Calculated properties

1. VHfS2Se2 [Cm], neutral vacancy on the Se sublattice (v_Se) (next to 1 Hf and 2 V), supercell size: 36 atoms: r2SCAN+D3(BJ) mean outward shift of the defect site's first shell of neighbours 0.344 Å, largest shift of a host atom 0.379 Å
2. Bi2Ca5O2 [P4/mmm]: DFT-r2SCAN density 4.957 g/cm³, mean distance to the nearest neighbour 2.563 Å, lattice constant a 4.785 Å, lattice constant c 9.515 Å, mean distance from Ca to its 2 nearest neighbours 2.390 Å
3. lead metastannate [C2/c]: DFT-HSE06 calculated widest gap near the Fermi level 2.848 eV, calculated gap between filled and empty levels 2.848 eV [measured: PbSnO3 (Fd-3m): band gap 2.8 eV (powder, UV-vis diffuse reflectance)]
4. (11-20) Zn5Se3Te2 surface [R3m], 8.2 Å slab: PET-OMat-S+D3(BJ) (machine-learned potential) surface energy 0.45 J/m2